{"formula": "LuCuOTe", "sg": "P4/nmm", "xc": "vdW-DF2", "lowest optical phonon at the zone centre (negative if imaginary) [cm⁻¹]": 35.72}
{"formula": "W2AlC", "sg": "P63/mmc", "case": "-2.25% biaxial (10-10) strain at constant perpendicular cell length", "xc": "PET-MAD-S 1.6 (machine-learned potential)", "lowest optical phonon at the zone centre (negative if imaginary) [cm⁻¹]": 61.35}
{"formula": "Li4ZnCuAl2", "sg": "Cmmm", "xc": "DFT (r2SCAN)", "lowest optical phonon at the zone centre (negative if imaginary) [cm⁻¹]": 28.24}
{"formula": "alpha-quartz GeO2", "xc": "DFT-PBEsol", "lowest optical phonon at the zone centre (negative if imaginary) [cm⁻¹]": 114.3, "mean electronic relative permittivity": 3.207, "long-wavelength refractive index (mean over directions)": 1.791, "birefringence (extraordinary less ordinary index)": 0.033, "measured": "refractive index = 1.735 (quartz), size of the birefringence = 0.04 (hexagonal); GeO2 (P42/mnm): electronic permittivity = 4.1 (in the basal plane)"}
{"formula": "Sc2ZrTe4", "sg": "Cmmm", "xc": "DFT-PBEsol", "lowest optical phonon at the zone centre (negative if imaginary) [cm⁻¹]": 41.18}
{"formula": "In3Al3Sb2As4", "sg": "P3m1", "case": "pressure: 1 GPa", "xc": "DFT (r2SCAN)", "lowest optical phonon at the zone centre (negative if imaginary) [cm⁻¹]": 30.48}
{"formula": "Co2HfGa", "sg": "P4/mmm", "case": "+3% (001) biaxial strain", "xc": "hybrid DFT (HSE06)", "lowest optical phonon at the zone centre (negative if imaginary) [cm⁻¹]": 106.0}
{"formula": "Ga3AlNAs3", "sg": "Pm", "case": "+1% biaxial strain in the (001) plane", "xc": "GFN1-xTB (tight binding)", "lowest optical phonon at the zone centre (negative if imaginary) [cm⁻¹]": 42.20}
{"formula": "BeZn2Te3", "sg": "P3m1", "case": "pressure: 1 GPa", "xc": "LDA+U", "lowest optical phonon at the zone centre (negative if imaginary) [cm⁻¹]": 39.53}
{"formula": "ScZrRuCo", "sg": "F-43m", "xc": "DFT-PBEsol", "lowest optical phonon at the zone centre (negative if imaginary) [cm⁻¹]": 174.8}
{"formula": "CuAu-ordered CuInS2", "case": "+1.5% (110) biaxial strain", "xc": "DFT (r2SCAN)", "lowest optical phonon at the zone centre (negative if imaginary) [cm⁻¹]": 65.83}
{"formula": "Sr2PtPd3", "sg": "R-3m", "case": "-1.6% biaxial strain in the (10-10) plane", "xc": "PET-MAD-S 1.6 (machine-learned potential)", "lowest optical phonon at the zone centre (negative if imaginary) [cm⁻¹]": 78.54}